Computed values

We ran PBE on WC-type tantalum carbide and found that its frequency of the lowest Γ-point optical mode (negative values denote imaginary frequencies) is 489.1 cm^-1.
When PbSi$_3$C$_3$Sn (P3m1, #156) (+3% uniaxial strain along [11-20], other dimensions held) is calculated with rev-vdW-DF2, the ⟨d$_{NN}$⟩ is 2.071 angstrom, the shortest C–neighbor distance in the first coordination shell is 1.909 angstrom and the maximum distance from C to its first-shell neighbors is 2.197 angstrom.
We ran PET-OMat-S (machine-learned potential) on HfTi2Si2 (I4/mmm) (-1.2% biaxial strain in the (110) plane) and found that its E$_{strained}$ − E$_{unstrained}$ is 3.982 meV atom⁻¹ and its half-trace of the in-plane stress tensor (compression negative) is -3.287 GPa.
When Sn$_4$PbS$_5$ (I4/mmm, #139) is calculated with PBEsol (remark: without LO-TO splitting), the ω$_{max}$(Γ) is 219 cm^-1.
We ran MACE-MPA-0 (machine-learned potential) on MoNb$_2$N$_3$ (Immm, #71) and found that its mean atomic volume is 11.0 Å³ per atom.
We ran PBEsol on Nb$_2$ZrHf$_2$N$_5$ (R3m, #160) and found that its lattice parameter a is 3.151 angstrom, its c lattice constant is 38.64 angstrom, its mass density is 10.55 g/cc and its ⟨d$_{NN}$⟩ is 2.215 angstrom.
We ran MACE-MPA-0 (machine-learned potential) on ordered ScIn$_{0.5}$Al$_{0.5}$O$_3$ (R3, #146) and found that its VRH shear modulus G is 83.51 GPa, its VRH Young's modulus is 215.8 GPa, its elastic modulus C$_{11}$ is 310.4 GPa, its elastic modulus C$_{12}$ is 144.1 GPa, its elastic modulus C$_{13}$ is 102.5 GPa and its elastic modulus C$_{33}$ is 256.6 GPa.
We ran PBEsol on Hf$_4$CN$_3$ (I4/mmm, #139) and found that its electronic DOS in a window of about ±0.4 eV centered on the Fermi energy is 0.246 states/eV per atom and its energy relative to the C2/m ordering with 46% unlike pairs is -1.211 meV atom⁻¹.
When CuGdCeO$_4$ (Cmcm, #63) is calculated with r2SCAN, the electronic DOS in a window of about ±0.4 eV centered on the Fermi energy is 0.345 states/eV per atom, the spin polarisation near the Fermi level is 77.86 % and the largest local spin magnetic moment μ$_{spin}$ is 6.857 μB.
We ran PBEsol on Y3Pt2Ga9 (Immm) and found that its electronic DOS in a window of about ±0.4 eV centered on the Fermi energy is 0.332 states/eV per atom.
We ran LDA on Y2Ga2AlN5 (R3m) and found that its m$_h$* (harmonic average over directions) is 0.468 m_e.
We ran r²SCAN+D3(BJ) on LiOH (P4/nmm) and found that its mean atomic volume is 8.3 Å³ per atom. As measured, it has a volume of 9.08 Å³/atom (diffraction).